DFT (r2SCAN) run on K₃OF (R3̄) finished: atomic volume = 23 Å³/atom
DFT-PBE run on ThCr2Si2-type TlCo₂S₂ finished: maximum on-site magnetic moment = 0.79 Bohr magnetons, net magnetization = 0.23 T, absolute spin polarisation at the Fermi level = 36 %, energy of the lowest non-ferromagnetic order relative to the ferromagnetic state = 4 meV per magnetic atom; vs experiment: ordered moment 0.82 μB (for Co, saturated moment per Co), net moment 0.328 μB/atom (from the saturation magnetisation)